Within DFT-PBE, byströmite (MgSb2O6) is found to have a calculated smallest valence-to-conduction band gap at the same k-point of 1.428 eV. As measured, MgSb2O6 (P42/mnm) has an optical gap of 4.05 eV (the middle of three measurements from 3.86 to 4.3 eV, at an unstated temperature). rhombohedral Na2Ba6BiSbO12 (#148) was studied in PBE+D3 (remark: doubtful: it includes the strain energy of another functional's geometry), where its energy of mixing ΔE_mix (reference states: NaBa3BiO6 and NaBa3SbO6, both in space group R-3c) equals 0.642 meV atom⁻¹. Within PET-OMat-S (machine-learned potential), Sn substituting for In (next to 3 As and 1 P) in CuPt-ordered In2PAs (R3m) (1 in 14) is found to have an energy of substitution of 0.4 eV. Within rSCAN, a neutral Mg vacancy (site 3 of 3) in orthorhombic Mg5ZnS6 (#65) (relative to the pure elements, supercell of 24 atoms) (remark: doubtful: it includes the strain energy of another functional's geometry) is found to have an energy of formation of 5.7 eV. Within DFT (LDA), cubic AlB3P4 (#215) (remark: doubtful) is found to have a static k value of 10. Au was studied in RPBE, where its bulk modulus equals 113 GPa. In experiments on it, the bulk modulus is 166 GPa (approximate). Within MACE-MPA-0 (machine-learned potential), a neutral In-on-Ga antisite in In2AlGaN4 (Pm) (32-atom cell, from the pure elements) is found to have an energy of formation of 1.3 eV. orthorhombic TaW3Mo2 (#38) was studied in SevenNet-0 (machine-learned potential), where its ΔHf equals -0.1 eV/atom.